Simulation summary

According to PET-OMat-S (machine-learned potential), KCuCrN2 (P-4m2) has a volume of 15.4 Å³ per atom.

At the PBEsol level, Ga2AgLiO4 (P3m1, trigonal) (-1.2% [0001] uniaxial strain) shows a volume of 11.9 Å³ per atom.

According to Tersoff (force field), 10H-SiC (P3m1, trigonal) (+1.2% [1-100] uniaxial strain) has a volume of 10.4 Å³ per atom. In the lab, unstrained SiC (P3m1) shows a volume of 10.34 Å³/atom (diffraction).

At the PBE level, CrNbCN (P3m1, trigonal) (biaxial ε∥ = +1%, (11-20) plane) shows a volume of 9.9 Å³ per atom.

At the LDA level, HfZrC2 (R-3m) (-2% biaxial strain in the (0001) plane) shows a volume of 11.9 Å³ per atom.

At the PBEsol level, TiSiO4 (Imm2) shows a volume of 21.2 Å³ per atom.

According to vdW-DF-cx+U, calcite CaCO3 (R-3c) has a volume of 12.3 Å³ per atom. Experimentally, it has a volume of 12.29 Å³/atom (298 K, diffraction).

At the PBEsol level, Pt5Rh3 (I4/mmm) shows a volume of 14.5 Å³ per atom.

According to MACE-MPA-0 (machine-learned potential), Fe3MnB4 (Pm, monoclinic) has a volume of 7.8 Å³ per atom.

According to SevenNet-l3i5 (machine-learned potential), Ni8PdPtFe2 (Pm, monoclinic) (-3% [001] uniaxial strain) has a volume of 11.6 Å³ per atom.

At the PBEsol level, IrFe2OsTa4 (R-3m, rhombohedral) (-3.6% [0001] uniaxial strain) shows a volume of 14.9 Å³ per atom.

According to MACE-MPA-0 (machine-learned potential), NiAu2Fe (P4/mmm, tetragonal) (remark: not the ground state) has a volume of 14.9 Å³ per atom.

According to PBEsol, ordered Cd0.25Zn0.75S0.75Se0.25 (R3m, rhombohedral) (-0.5% [0001] uniaxial strain) has a volume of 21.3 Å³ per atom.

According to PET-OMat-S (machine-learned potential), BaPbSn2O6 (Amm2) has a volume of 14.5 Å³ per atom.

At the PET-MAD-S 1.6 (machine-learned potential) level, GaAlPBi (Pmm2) shows a volume of 25.8 Å³ per atom.

At the Buckingham (force field) level, TiO2 (Pnma, orthorhombic) (biaxial ε∥ = -4.5%, (001) plane) (remark: doubtful: it relaxed to a cell whose proportions differ from the given one's by over 8%) shows a volume of 16.3 Å³ per atom. Experimentally, unstrained TiO2 (P42/mnm) has a volume of 10.41 Å³/atom (diffraction).

At the PBE level, Al4Ga4Co4Zr (I4/mmm, tetragonal) shows a volume of 13.9 Å³ per atom.

According to PBEsol, SnPb3S4 (Cmmm) (at 4 GPa) has a volume of 23.7 Å³ per atom.

At the PET-OMat-S (machine-learned potential) level, Al6CoPt5 (Cmmm, orthorhombic) shows a volume of 14.3 Å³ per atom.

At the PBE level, ordered AlP0.5Sb0.5 (R3m, rhombohedral) (biaxial ε∥ = -1%, (0001) plane) shows a volume of 24.8 Å³ per atom.

According to MACE-MPA-0 (machine-learned potential), Cd2PbS3 (Cc, monoclinic) (ordered Cc structure) has a volume of 28.9 Å³ per atom.

According to r2SCAN, antifluorite K2Te has a volume of 45.5 Å³ per atom. In experiments on it, the volume is 46.50 Å³/atom (diffraction).

At the PET-OMAD-S (machine-learned potential) level, In2Zn3Si3N8 (Pm, monoclinic) shows a volume of 11.6 Å³ per atom.

According to PET-OMat-S (machine-learned potential), ordered Hf0.25Zr0.75O2 (R-3m, rhombohedral) has a volume of 11.1 Å³ per atom.

At the PBE level, ZnHgSiSe4 (I-4, tetragonal) shows a volume of 26.9 Å³ per atom.

According to PBE, ZnCaSSe (P3m1, trigonal) has a volume of 27.6 Å³ per atom.

According to PBEsol, GaIn3N3Sb (Pmm2, orthorhombic) has a volume of 17.5 Å³ per atom.

According to PBE, willemite-II Si3N4 (I-43d) has a volume of 9.8 Å³ per atom. Measurements on Si3N4 (P63/m) find a volume of 10.39 Å³/atom (150 K, diffraction).

At the PBEsol level, PbZnEr (F-43m, cubic) (biaxial ε∥ = -3%, (001) plane) (remark: not the ground state) shows a volume of 23.5 Å³ per atom.

According to PBEsol, ordered Sn2.5Ge0.5C2 (R3m, rhombohedral) (external pressure of 20 GPa) has a volume of 15.6 Å³ per atom.

According to PET-MAD-S 1.6 (machine-learned potential), β-WSi2 (biaxial ε∥ = -1%, (11-20) plane) has a volume of 13.1 Å³ per atom. Measurements on unstrained WSi2 (I4/mmm) find a volume of 13.48 Å³/atom (diffraction).

At the PBE level, Ta5HfN6 (P-6m2, hexagonal) shows a volume of 10.9 Å³ per atom.